First-principles data

At the r²SCAN+rVV10 level, CsBi (P2<sub>1</sub>/c) shows a calculated width of the largest electronic gap close to E<sub>F</sub> of 0.469 eV and a calculated E<sub>LUMO</sub> − E<sub>HOMO</sub> of 0.469 eV.
According to DFT-HSE06, a neutral copper interstitial in Al<sub>3</sub>BN<sub>4</sub> (Cmc2<sub>1</sub>) (32-atom simulation cell) has a calculated width of the largest electronic gap close to E<sub>F</sub> of 2.662 eV, a calculated E<sub>LUMO</sub> − E<sub>HOMO</sub> of 0.817 eV, a total magnetization of the cell of 1 μ_B and a maximum local spin moment of 0.060 μ_B.
At the DFT-HSE06 level, O substituting for F in Li3FeF6 (P-31m) (5.56% O) (remark: doubtful) shows a calculated width of the largest electronic gap close to E<sub>F</sub> of 3.482 eV.
According to DFT-PBE, an indium-for-hafnium substitution in zincblende HfC (F-43m) (1 in every 16 substituted) has a calculated width of the largest electronic gap close to E<sub>F</sub> of 0.358 eV and a calculated E<sub>LUMO</sub> − E<sub>HOMO</sub> of 0.000 eV.
According to DFT (LDA), Al5B2P7 (Cm) has a calculated width of the largest electronic gap close to E<sub>F</sub> of 0.839 eV and a calculated E<sub>LUMO</sub> − E<sub>HOMO</sub> of 0.839 eV.
At the HSE06@PBE level, Ba substituting for Sr in SrHfO3 (Imma) (1 in 6) shows a calculated width of the largest electronic gap close to E<sub>F</sub> of 5.743 eV and a calculated E<sub>LUMO</sub> − E<sub>HOMO</sub> of 5.743 eV. As measured, undoped SrHfO3 (cubic perovskite, Pm-3m) has a band gap of 6.1 eV.
At the DFT-PBEsol level, a neutral oxygen interstitial in MoSi2-type OsAl<sub>2</sub> (biaxially strained by -1.6% in the (001) plane, cell of 27 atoms) shows a calculated width of the largest electronic gap close to E<sub>F</sub> of 0.371 eV and a calculated E<sub>LUMO</sub> − E<sub>HOMO</sub> of 0.371 eV.
At the LAK level, an oxygen-for-sulfur substitution in MnS (R-3m) (1 in every 14 substituted) shows a calculated width of the largest electronic gap close to E<sub>F</sub> of 1.786 eV and a calculated E<sub>LUMO</sub> − E<sub>HOMO</sub> of 1.786 eV.
At the DFT-PBE level, K<sub>2</sub>PtBr<sub>4</sub> (P4/mmm) (at a (001) biaxial strain of +2.4%, indices referred to the ordered structure's axes) shows a calculated width of the largest electronic gap close to E<sub>F</sub> of 1.417 eV and a calculated E<sub>LUMO</sub> − E<sub>HOMO</sub> of 1.417 eV.
At the DFT-HSE06 level, As substituting for Se in CdZnSeTe (Pmm2) (1 in 8) shows a calculated width of the largest electronic gap close to E<sub>F</sub> of 1.014 eV, a calculated E<sub>LUMO</sub> − E<sub>HOMO</sub> of 0.098 eV and a maximum local spin moment of 0.064 μ_B.
According to DFT-HSE06, an ultrathin sheet of GeAsSe has a calculated width of the largest electronic gap close to E<sub>F</sub> of 2.804 eV and a calculated E<sub>LUMO</sub> − E<sub>HOMO</sub> of 2.804 eV.
According to DFT-PBEsol, a carbon-for-nitrogen substitution (3-fold site) in MgSiN<sub>2</sub> (R3m) (1 in every 14 substituted) (remark: doubtful: the moment doesn't fit the electron count, so bands are partly filled on this k-mesh) has a calculated width of the largest electronic gap close to E<sub>F</sub> of 1.827 eV and a calculated E<sub>LUMO</sub> − E<sub>HOMO</sub> of 0.000 eV. Experimentally, undoped MgSiN2 (wurtzite-type superstructure, orthorhombic, Pna21) has a band gap of 5.6 eV (powder, X-ray absorption and emission spectroscopy).
At the DFT (LDA) level, N substituting for O (next to 4 Mg and 2 Zn) in Mg3ZnO4 (Pm-3m) (12.5% N) shows a calculated width of the largest electronic gap close to E<sub>F</sub> of 2.013 eV and a calculated E<sub>LUMO</sub> − E<sub>HOMO</sub> of 0.000 eV.
At the DFT-HSE06 level, a carbon-for-nitrogen substitution in chalcopyrite BeSiN<sub>2</sub> (I-42d) (1 in every 16 substituted) shows a calculated width of the largest electronic gap close to E<sub>F</sub> of 2.024 eV, a calculated E<sub>LUMO</sub> − E<sub>HOMO</sub> of 1.197 eV, a total magnetization of the cell of 1 μ_B and a maximum local spin moment of 0.354 μ_B.
According to DFT (LDA), a neutral Mg interstitial in MgGeTi2O6 (R3) (40-atom cell) has a calculated width of the largest electronic gap close to E<sub>F</sub> of 1.120 eV and a calculated E<sub>LUMO</sub> − E<sub>HOMO</sub> of 0.000 eV.
At the DFT-r2SCAN level, ordered W<sub>0.75</sub>Mo<sub>0.25</sub>O<sub>3</sub> (P4mm) shows a calculated width of the largest electronic gap close to E<sub>F</sub> of 0.399 eV and a calculated E<sub>LUMO</sub> − E<sub>HOMO</sub> of 0.399 eV.
According to revPBE, ordered AlAs<sub>0.5</sub>Sb<sub>0.5</sub> (P3m1) has a calculated width of the largest electronic gap close to E<sub>F</sub> of 0.410 eV and a calculated E<sub>LUMO</sub> − E<sub>HOMO</sub> of 0.410 eV.
At the HSE06@PBE level, a neutral sulfur-on-selenium antisite defect (site 3 of 3) in In<sub>3</sub>GaSe<sub>3</sub>S (P3m1) (32-atom simulation cell) shows a calculated width of the largest electronic gap close to E<sub>F</sub> of 1.159 eV and a calculated E<sub>LUMO</sub> − E<sub>HOMO</sub> of 1.159 eV.
According to HSE06@PBE, a neutral Zn-on-Ge antisite (site 2 of 2) in MgZnGe2O6 (R3) (40-atom cell) has a calculated width of the largest electronic gap close to E<sub>F</sub> of 3.708 eV, a calculated E<sub>LUMO</sub> − E<sub>HOMO</sub> of 0.849 eV, a total magnetization of the cell of 2 μ_B and a maximum local spin moment of 0.191 μ_B.
According to rSCAN, Li<sub>2</sub>TaNbO<sub>6</sub> (R3) has a calculated width of the largest electronic gap close to E<sub>F</sub> of 3.942 eV and a calculated E<sub>LUMO</sub> − E<sub>HOMO</sub> of 3.942 eV.
According to DFT-HSE06, a neutral chlorine-site vacancy (next to 3 K and 3 Na) in K<sub>2</sub>NaCl<sub>3</sub> (P-3m1) (biaxial ε<sub>∥</sub> = -1.2% in (0001) ({111} in cubic indices), 24 atoms/cell) has a calculated width of the largest electronic gap close to E<sub>F</sub> of 4.701 eV, a calculated E<sub>LUMO</sub> − E<sub>HOMO</sub> of 0.473 eV, a total magnetization of the cell of 1 μ_B and a maximum local spin moment of 0.011 μ_B.
According to DFT-HSE06, La<sub>2</sub>Y<sub>2</sub>N<sub>3</sub>F<sub>3</sub> (Pm) has a calculated width of the largest electronic gap close to E<sub>F</sub> of 2.254 eV and a calculated E<sub>LUMO</sub> − E<sub>HOMO</sub> of 2.254 eV.
At the DFT-HSE06 level, a selenium-for-sulfur substitution in pyrite-type RuS<sub>2</sub> (Pa-3) (1 in every 16 substituted) shows a calculated width of the largest electronic gap close to E<sub>F</sub> of 1.736 eV and a calculated E<sub>LUMO</sub> − E<sub>HOMO</sub> of 1.736 eV. When undoped RuS2 (Pa-3) is measured, the band gap is 1.4 eV.
At the DFT (LDA) level, a phosphorus-for-selenium substitution (site 1 of 3) in As<sub>2</sub>Se<sub>3</sub> (C2/m) (1 in every 18 substituted) (remark: doubtful) shows a calculated width of the largest electronic gap close to E<sub>F</sub> of 0.629 eV and a calculated E<sub>LUMO</sub> − E<sub>HOMO</sub> of 0.000 eV. Measurements on undoped As2Se3 (amorphous) find an optical gap of 1.8 eV (approximate).
According to HSEsol, a lithium-for-zinc substitution in ordered Mg<sub>0.75</sub>Zn<sub>0.25</sub>S (P-6m2) (1 in every 4 substituted) has a calculated width of the largest electronic gap close to E<sub>F</sub> of 2.825 eV and a calculated E<sub>LUMO</sub> − E<sub>HOMO</sub> of 0.000 eV.
At the DFT (LDA) level, a neutral titanium-on-silicon antisite defect in TiGeSi<sub>2</sub>O<sub>8</sub> (Immm) (36-atom simulation cell) shows a calculated width of the largest electronic gap close to E<sub>F</sub> of 1.418 eV and a calculated E<sub>LUMO</sub> − E<sub>HOMO</sub> of 1.418 eV.
At the rev-vdW-DF2 level, a vanadium-for-tungsten substitution in 3R-WS<sub>2</sub> (R3m) (with 8.33% vanadium) shows a calculated width of the largest electronic gap close to E<sub>F</sub> of 0.910 eV and a calculated E<sub>LUMO</sub> − E<sub>HOMO</sub> of 0.000 eV. Experiment gives undoped WS2 (3R, R3m) an optical gap of 2.07 eV.
According to HSE06@PBE, α-Cs<sub>3</sub>Sb<sub>2</sub>Cl<sub>9</sub> (P321) has a calculated width of the largest electronic gap close to E<sub>F</sub> of 3.099 eV and a calculated E<sub>LUMO</sub> − E<sub>HOMO</sub> of 3.099 eV. Experiment gives Cs3Sb2Cl9 (P321) an optical gap of 2.86 eV (single crystal, 295 K, UV-vis absorption edge).
According to rev-vdW-DF2, a neutral nitrogen-site vacancy (site 2 of 2) in BN (P-6m2) (48-atom simulation cell) (remark: doubtful: the moment doesn't fit the electron count, so bands are partly filled on this k-mesh) has a calculated width of the largest electronic gap close to E<sub>F</sub> of 2.677 eV and a calculated E<sub>LUMO</sub> − E<sub>HOMO</sub> of 0.000 eV. Experiment gives undoped BN (P-6m2) an optical gap of 6.04 eV (deep-UV cryogenic micro-photoluminescence of the exciton).
At the PBE0@PBE level, SrSiO<sub>3</sub> (Pm-3m) shows a calculated width of the largest electronic gap close to E<sub>F</sub> of 5.479 eV and a calculated E<sub>LUMO</sub> − E<sub>HOMO</sub> of 5.479 eV.
According to DFT-HSE06, a chlorine-for-oxygen substitution (4-fold site) in orthorhombic LaLuO<sub>3</sub> (with 4.17% chlorine) (remark: doubtful: the k-mesh, or the interpolation on it, may be too coarse) has a calculated width of the largest electronic gap close to E<sub>F</sub> of 5.738 eV, a total magnetization of the cell of 1 μ_B and a maximum local spin moment of 0.166 μ_B. As measured, undoped LaLuO3 (perovskite, Pnma) has an optical gap of 5.6 eV.
At the PBE0 level, a neutral oxygen-site vacancy (next to 2 Ge and 1 Ti) in HfTiGe<sub>2</sub>O<sub>8</sub> (Immm) (36-atom simulation cell) (remark: doubtful) shows a calculated width of the largest electronic gap close to E<sub>F</sub> of 2.106 eV.